DFT (PBEsol) predicts that Ge3SeTe2 (P3m1) (+1.2% biaxial strain in the (0001) plane) (remark: without LO-TO splitting) has a highest phonon wavenumber at q = 0 (without LO–TO splitting) of 178 1/cm.
r²SCAN+D3(BJ) predicts that LaCuS2 (P3m1) (remark: without LO-TO splitting) has a highest phonon wavenumber at q = 0 (without LO–TO splitting) of 330 1/cm.
r2SCAN meta-GGA gives CaCuAs (P63/mmc) (remark: without LO-TO splitting) a highest phonon wavenumber at q = 0 (without LO–TO splitting) of 250 1/cm.
rigid-ion Morse (force field) predicts that MgSrO$_2$ (P3$_1$21, trigonal) (on the lattice of BaMgO2) (remark: without LO-TO splitting) has a highest phonon wavenumber at q = 0 (without LO–TO splitting) of 582 1/cm.
r2SCAN meta-GGA predicts that Mg3CdZn4S8 (P3m1) (remark: without LO-TO splitting) has a highest phonon wavenumber at q = 0 (without LO–TO splitting) of 421 1/cm.
MACE-MPA-0 (machine-learned potential) predicts that Zn$_2$Mg$_3$O$_5$ (R-3m, rhombohedral) (remark: without LO-TO splitting) has a highest phonon wavenumber at q = 0 (without LO–TO splitting) of 565 1/cm.
r2SCAN meta-GGA gives Mg4TaNbN6 (Cm) (at 7.5 GPa) (remark: without LO-TO splitting) a highest phonon wavenumber at q = 0 (without LO–TO splitting) of 854 1/cm.
DFT (PBEsol) predicts that beta-Ga2O3 (C2/m) (remark: without LO-TO splitting) has a highest phonon wavenumber at q = 0 (without LO–TO splitting) of 734 1/cm. When it is measured, the highest zone-centre phonon is 766.2 cm⁻¹ (beta (monoclinic), single crystal, Raman spectroscopy).
DFT (PBEsol) gives LaY2LuO6 (P3m1) (-0.5% biaxial strain in the (0001) plane) (remark: without LO-TO splitting) a highest phonon wavenumber at q = 0 (without LO–TO splitting) of 545 1/cm.
DFT (PBEsol) predicts that NiPtAgW (I-4m2, tetragonal) (remark: without LO-TO splitting) has a highest phonon wavenumber at q = 0 (without LO–TO splitting) of 225 1/cm.
GFN1-xTB (tight binding) gives white tin (Sn) (+0.5% uniaxial strain along [001]) (remark: without LO-TO splitting) a highest phonon wavenumber at q = 0 (without LO–TO splitting) of 207 1/cm. Experiment gives unstrained Sn (β-Sn, I41/amd) a highest zone-centre phonon of 132.5 cm⁻¹ (Γ5 mode, neutron scattering).
HSE06 hybrid DFT gives Pd$_3$CoSi$_8$ (Cmmm, orthorhombic) (remark: without LO-TO splitting) a highest phonon wavenumber at q = 0 (without LO–TO splitting) of 395 1/cm.
EAM (force field) predicts that CuPtTa (P-6m2, hexagonal) (remark: without LO-TO splitting) has a highest phonon wavenumber at q = 0 (without LO–TO splitting) of 197 1/cm.
DFT (PBEsol) gives Rb2AgAlBr6 (Fm-3m) (on the lattice of Rb2AgAlCl6) (remark: without LO-TO splitting) a highest phonon wavenumber at q = 0 (without LO–TO splitting) of 356 1/cm.
DFT (PBEsol) gives RuPtP (F-43m) (remark: without LO-TO splitting) a highest phonon wavenumber at q = 0 (without LO–TO splitting) of 326 1/cm.
DFT (PBEsol) gives SrSbBiO$_6$ (P312, trigonal) (-3% uniaxial strain along [11-20]) (remark: without LO-TO splitting) a highest phonon wavenumber at q = 0 (without LO–TO splitting) of 624 1/cm.